Crystal & Symmetry & Case & Functional & Remark & Result & measured \\
\hline
ScYO3 & P3m1 & in the unit cell of LaScO3 & DFT (r2SCAN) & - & computed E_g 3.82 eV & ScYO3 (phase not stated): band gap 5.8 eV (film, co-sputtered on Ge) \\
InAlO3 & P6_3/mmc & - & DFT (PBEsol) & - & lowest optical phonon frequency at Γ (imaginary shown as negative) 91.03 cm-1; average ε_∞ 3.954; directionally averaged long-wavelength refractive index 1.988; birefringence n_∥ − n_⊥ relative to the optic axis -0.051 & - \\
Lu2Si2O7 & C2/m & -2.4% uniaxial strain along [100] & DFT (PBEsol) & - & lowest optical phonon frequency at Γ (imaginary shown as negative) 90.38 cm-1; average ε_∞ 3.317; directionally averaged long-wavelength refractive index 1.821 & Lu2Si2O7 (C2/m): refractive index 1.74 (Ce-doped) \\
NiFeZnO4 & Imma & - & DFT (r2SCAN) & doubtful: it includes the strain energy of another functional's geometry & enthalpy of formation -1.41 eV/atom & - \\
InSc2Y2N5 & R3m & - & PET-OMat-S+D3(BJ) (machine-learned potential) & - & modulus of rigidity (Hill average) 115.0 GPa; Young's modulus (Voigt–Reuss–Hill average) 284.1 GPa; elastic constant C11 347.1 GPa; elastic constant C12 105.9 GPa; elastic constant C13 90.67 GPa; elastic constant C33 344.4 GPa & - \\
Al4P2AsSb & P-42m & - & B3PW91 & - & computed lowest direct bandgap 1.697 eV & - \\
SnGe3 & R3m & +4.5% shear strain between [0001] and [1-100] & PET-OMat-S (machine-learned potential) & - & strain-induced change in total energy 4.404 meV atom⁻¹; shear stress τ 1.179 GPa & - \\
AuCuPt2 & Fm-3m & - & PET-MAD-S 1.6 (machine-learned potential) & - & enthalpy of formation 0.08 eV/atom & - \\
PbCdZn2 & F-43m & - & LAK & - & mean magnitude of the group velocity on the Fermi surface 9.472 10⁵ m/s & - \\
MoWS2Se2 & P3m1 & - & PW91 & - & computed E_g 0.61 eV & MoWS2Se2 (alloy, P63/mmc): optical gap 1.74 eV (nanostructure, UV-Vis absorbance) \\
Mo3S4Te2 & - & free-standing 2D crystal, -0.8% uniaxial strain along the shortest lattice vector & DFT (PBE) & doubtful & VBM depth below vacuum 4.84 eV & - \\
B1 InSb & - & - & DFT (r2SCAN) & - & D(E) averaged from about 0.2 eV below to about 0.2 eV above E_F 0.608 states/eV per atom; mean magnitude of the group velocity on the Fermi surface 9.790 10⁵ m/s & - \\